- Hf3BSe3 in P21/m, no. 11: DFT (r2SCAN) shortest nearest-neighbor distance 2.358 Å
- double perovskite strontium aluminum niobate, Ir_Nb defect, 1 of 4 replaced: DFT (PBEsol) (remark: doubtful: two programs disagree under PBEsol) maximum local spin moment 0.777 μB
- Ni2Zr2Ge3 (110) in Cmcm, no. 63, film thickness 7.6 Å: hybrid DFT (HSE06) mean density of states in a window of roughly ±0.2 eV centred on E_F 0.416 states/eV per atom
- SrIrPdGa2 (100) in P4/nmm, no. 129, film thickness 4.3 Å: DFT (r2SCAN) E_surf 0.96 J m-2
- Ba2Ga3Sn5 in P-4m2, no. 115, neutral V_Sn defect (site 3 of 4), 30 atoms per supercell: DFT (r2SCAN) mean density of states in a window of roughly ±0.4 eV centred on E_F 0.404 states/eV per atom
- tetragonal yttrium dicarbide (001) in I4/mmm, no. 139, film thickness 9.2 Å: DFT (PBEsol) mean density of states in a window of roughly ±0.2 eV centred on E_F 0.353 states/eV per atom
- Nb2VAu2 (001) in I4/mmm, no. 139, film thickness 15.2 Å: mBEEF theoretical bandgap energy 0.00 eV
- LaNi2GeN in Cmcm, no. 63: DFT (PBEsol) formation enthalpy -0.77 eV atom⁻¹
- Al2Si2O7, (010) surface slab, thickness ≈ 12 Å, indices referred to the ordered cell, In substituted for the outermost Al: DFT (r2SCAN) electron affinity χ 3.06 eV
- MnGaGe in P4/nmm, no. 129, Al_Ga defect, 1 of 8 replaced: r2SCAN+rVV10 (remark: doubtful: it includes the strain energy of another functional's geometry) energy of substitution -0.23 eV
- CuAg3Ge4P4S4 in R3m: DFT (PBEsol) stiffness matrix element C33 144.8 GPa, stiffness matrix element C44 28.50 GPa, maximum zone-centre phonon frequency ω_max of the modelled cell 410.0 1/cm, mixing energy relative to CuGePS and AgGePS in the R3m structure 11.61 meV/atom, Voigt-Reuss-Hill Poisson ratio ν_VRH 0.346, longitudinal acoustic velocity (polycrystalline average) 4.843 km s⁻¹
- Ti4RuIr7Al4 in I41/amd, no. 141, dopants far apart: DFT (r2SCAN) minimum Ru–Ru separation 5.299 Å
- ordered In0.75Al0.25As in I-42m, no. 121, S_As defect, 1 of 16 replaced: SevenNet-l3i5 (machine-learned potential) energy of substitution -0.41 eV
- TiCoAl (10-10) in P63/mmc, no. 194, film thickness 10.8 Å: SevenNet-l3i5 (machine-learned potential) E_surf 2.31 J m-2
- ordered Mg0.75Zn0.25La in P4/mmm, no. 123, neutral Zn_La defect (14-fold site), 32 atoms per supercell: DFT (LDA) mean density of states in a window of roughly ±0.4 eV centred on E_F 1.001 states/eV per atom
- Hf3Zr3In in P63/m, no. 176, neutral B_i defect, vs. pure elements, 28 atoms/cell: hybrid DFT (HSE06) (remark: doubtful: it includes the strain energy of another functional's geometry) defect formation enthalpy ΔH_f -0.97 eV
- YbCuSb2 in P4/nmm, no. 129: DFT (r2SCAN) unit-cell parameter a 4.326 Å, unit cell dimension c 9.724 Å, density 8.762 g/cm^3, mean nearest-neighbour distance 2.873 Å, shortest nearest-neighbor distance 2.624 Å
- rhombohedral elemental antimony, Ni_Sb defect, 1 of 32 replaced: DFT (r2SCAN) energy of substitution 1.27 eV
- Ta2Pd in Fmmm, (010) surface, 12.8 Å film: hybrid DFT (HSE06) (remark: doubtful: it includes the strain energy of another functional's geometry) E_surf 2.49 J m-2
- MgLaYAg in P4mm, (110) surface, 10.6 Å film: hybrid DFT (HSE06) mean density of states in a window of roughly ±0.2 eV centred on E_F 0.622 states/eV per atom
- TiTa3Nb2C3 in P3m1, neutral C vacancy (site 1 of 3), 36-atom cell: DFT (r2SCAN) mean density of states in a window of roughly ±0.4 eV centred on E_F 0.564 states/eV per atom
- L12 FePd3 in Pm-3m, Re substituting for Pd, 1 in 24: WC (remark: doubtful: it includes the strain energy of another functional's geometry) energy of substitution 1.09 eV
- ZrSe2 in R-3m: HSE06+D3(BJ) theoretical bandgap energy 0.59 eV [expt.: ZrSe2 (1T, P-3m1): band gap = 1.2 eV]
- Pt4Ni5, (100) surface slab, ≈8-Å-thick layer, film plane {110} in the underlying cubic frame: hybrid DFT (HSE06) (remark: doubtful: the cells may be in different spin or electronic states, so their differences needn't come from the stated change) E_vac − E_F 4.45 eV